We ran DFT (PBE) on A15 Ti3Ir [Pm-3n] (remark: without LO-TO splitting) and found that its top optical phonon is 318 cm⁻¹.
When Cu [Fm-3m] is calculated with PET-OMAD-S (machine-learned potential), the bulk modulus is 152 GPa. Experimentally, Cu (Fm-3m) has a bulk modulus of 140 GPa (cold-drawn).
We ran MACE-MPA-0 (machine-learned potential) on Ge5Sn [I-4m2, no. 119] and found that its volume is 25.2 Å³ per atom.
When ZnBeTe2 [P3m1, no. 156] is calculated with MACE-MPA-0 (machine-learned potential), the energy of formation is -0.41 eV per atom.
We ran DFT (PBE) on WTiO2 [P-6, no. 174] and found that its lattice constant a is 4.829 Å, its lattice constant c is 6.602 Å, its density is 9.853 g/cm³ and its mean distance to the nearest neighbour is 2.037 Å.
When ZnGeN2 [R-3m, no. 166] is calculated with DFT (PBEsol), the volume is 9.5 Å³ per atom. When ZnGeN2 (Pna21) is measured, the volume is 11.40 Å³/atom (diffraction).
We ran AM05 on CoMnCaP2 [I-4m2, no. 119] and found that its density of states within about 0.2 eV of the Fermi level is 0.442 states/eV per atom.
When ZnSnCd2O4 [Pm, no. 6] (+1.2% biaxial strain in the (001) plane) is calculated with r2SCAN+D3(BJ), the computed smallest direct gap is 1.005 eV.
We ran r2SCAN meta-GGA on KScTi2O6 [Amm2] (remark: doubtful: it includes the strain energy of another functional's geometry) and found that its energy of formation is -3.17 eV per atom.
When monoclinic CuF2 (-1.5% uniaxial strain along [001]) is calculated with DFT (PBE) (remark: not the ground state), the volume is 12.0 Å³ per atom. Experimentally, unstrained CuF2 (P21/c) has a volume of 11.57 Å³/atom (diffraction).
When 2H-Si (-1.5% biaxial strain in the (0001) plane) is calculated with SCC-DFTB (tight binding), the computed smallest direct gap is 1.352 eV. As measured, unstrained Si (Fd-3m) has a smallest direct gap of 3.3 eV (298 K).
We ran MACE-MPA-0+D3(BJ) (machine-learned potential) on In2Sc2YN5 [Immm, no. 71] and found that its bulk modulus is 184 GPa.
We ran DFT (PBEsol) on CdSiAs2 [R3m, no. 160] (-1.2% biaxial strain in the (0001) plane) and found that its density of states within about 0.2 eV of the Fermi level is 0.308 states/eV per atom, its energy relative to the unstrained cell is 2.140 meV/atom and its mean in-plane stress, positive in tension is -1.161 GPa.
We ran SevenNet-l3i5 (machine-learned potential) on Ta2O5 [C2/m] (-1.5% biaxial strain in the (001) plane) and found that its volume is 13.6 Å³ per atom. Experiment gives unstrained Ta2O5 (Pmmm) a volume of 12.73 Å³/atom (diffraction).
When InGa3TeSe3 [P3m1] (at 6 GPa) is calculated with MACE-MPA-0+D3(BJ) (machine-learned potential), the volume is 23.2 Å³ per atom.
We ran DFT (PBE) on zincblende ZnS (+2% biaxial strain in the (111) plane) and found that its energy relative to the unstrained cell is 6.630 meV/atom and its mean in-plane stress, positive in tension is 2.721 GPa.
When Cu2Li3SbO6 [C2/m, no. 12] is calculated with AM05, the energy of formation is -1.32 eV per atom.
When Mn4N [Pm-3m, no. 221] is calculated with DFT (PBEsol) (remark: doubtful), the net moment is 0.31 μB per atom. Measurements on Mn4N (Pm-3m) find a saturation moment per atom of 0.2 μB.
We ran DFT-LDA on PbSi4C5 [R3m, no. 160] (remark: doubtful: it includes the strain energy of another functional's geometry) and found that its energy of formation is 0.28 eV per atom.
We ran DFT (PBEsol) on Ti2ZrN2O [I4mm, no. 107] (+0.5% biaxial strain in the (100) plane) and found that its computed band gap is 0.00 eV.
When ordered Si0.75Ge0.25O2 [Pmmm, no. 47] is calculated with DFT (PBEsol), the hole mass (harmonic mean over directions) is 1.247 m_e.
When HfV3Se8 [P1] (on the lattice of HfZr3Se8) is calculated with DFT (PBE), the density of states within about 0.4 eV of the Fermi level is 0.566 states/eV per atom, the spin polarisation near the Fermi level is 73.54 % and the largest spin moment on one atom is 1.932 μB.
When ordered Cd0.5Hg0.5Te [P3m1, no. 156] (at 4 GPa) is calculated with HSE06 hybrid DFT, the computed band gap is 0.60 eV.
We ran DFT (PBEsol) on ordered Mg0.25Zn0.75O [P3m1, no. 156] (+1% biaxial strain in the (0001) plane) and found that its hole mass (harmonic mean over directions) is 0.614 m_e, its energy relative to the unstrained cell is 1.470 meV/atom and its mean in-plane stress, positive in tension is 2.080 GPa.
When Na2PdC2 [P-3m1] is calculated with DFT (PBEsol), the density is 3.271 g/cm³, the mean distance to the nearest neighbour is 1.950 Å, the lattice constant a is 4.453 Å, the lattice constant c is 5.216 Å and the mean distance from the Na site to its 12 nearest neighbours is 3.037 Å. In the lab, it shows a = 4.464 Å (powder diffraction).
When LuLaO3 [P3m1, no. 156] (+1% biaxial strain in the (0001) plane) is calculated with DFT (PBEsol), the energy relative to the unstrained cell is 2.145 meV/atom and the mean in-plane stress, positive in tension is 2.502 GPa.
We ran vdW-DF-cx on NiCoWMn [Fmmm, no. 69] (-1.5% biaxial strain in the (001) plane) and found that its density of states at the Fermi level is 1.344 states/eV per atom.
When CuCo [P-6m2, no. 187] is calculated with DFT (PBEsol), the net moment is 0.79 μB per atom.
We ran PET-OMat-S (machine-learned potential) on Ta2NbC3 [P-6m2] and found that its lowest optical phonon at the zone centre (negative if imaginary) is 80.18 cm⁻¹.
We ran PET-OMAD-S (machine-learned potential) on CdSe [P63/mmc] (on the lattice of CdS) and found that its elastic constant C44 is 25.83 GPa.
When TaNbN2 [P-6] is calculated with DFT (PBEsol) (remark: doubtful: it includes the strain energy of another functional's geometry), the energy of formation is -1.36 eV per atom.
When VTaTe8 [P422, no. 89] (+3.6% biaxial strain in the (110) plane, other dimensions held) is calculated with DFT (PBE), the net moment is 0.09 μB per atom.